Calculated properties

Y2O3 (space group R-3c) / GGA-PBEsol / cell volume per atom 14.3 Å³ per atom; vs experiment: Y2O3 (Ia-3): volume = 15.07 Å³/atom (298 K, diffraction)
Sn (space group P63/mmc), P substituting for Sn (site 1 of 2), 3.12% P / AM05 / density of electronic states g(E) within roughly 0.4 eV on either side of the Fermi level 0.139 states/eV per atom
Au2LiKS2 (space group Amm2, No. 38), (010) face, 5.9 Å thick film / GGA-PBEsol (remark: doubtful: the cells may differ in a second way, such as a distortion that only some of them made, so their differences needn't come from the stated change) / VBM depth below vacuum 4.76 eV
SiO2 (space group Pna2_1, No. 33), (010) face, 7.1 Å thick film / GGA-PBE / electron affinity (EA) 4.48 eV; vs experiment: SiO2 (amorphous): electron affinity = 0.9 eV (298 K)
Ge5Si (space group Imm2, No. 44), (010) face, 6.1 Å layer with hydrogen surface passivation / WC / electron affinity (EA) 3.36 eV
LiSi2N3 (space group Cmc21) / DFT-LDA / cell volume per atom 9.5 Å³ per atom
TaScO4 (space group Pc, No. 7) / GGA-PBE / cell volume per atom 11.2 Å³ per atom
MgCd3O4 (space group Amm2) / GGA-PBEsol / cell volume per atom 15.8 Å³ per atom
ZrHfS4 (space group P2/m, No. 10), 2D sheet, 1 monolayer / r²SCAN / VBM depth below vacuum 6.69 eV
L10 NiCu (space group P4/mmm), (110) surface, 3.5 Å film / BLYP / workfunction 4.45 eV
rock-salt CaSe, (001) face, 8.8 Å thick film / GGA-PBEsol / VBM depth below vacuum 4.77 eV
zinc-blende AlAs (space group F-43m), (110) surface, 8.0 Å film / HSE / calculated direct band gap 2.347 eV; vs experiment: bulk AlAs (F-43m): smallest direct gap = 3.13 eV (Γ point)
TiZrBa2O6 (space group P4mm, No. 99) / GGA-PBEsol (remark: doubtful: it includes the strain energy of another functional's geometry) / formation enthalpy -3.30 eV/atom
spinel In2MgO4 (space group Fd-3m, No. 227) / HSE06@PBE / calculated bandgap 3.46 eV
TiSn3S4Te4 (space group C2/m) / r²SCAN / calculated bandgap 0.00 eV
NbTaAl2O8 (space group Pnc2, No. 30), neutral tantalum vacancy defect, 48-atom cell, μi = μi(pure element) / GGA-PBE / E_f 17.31 eV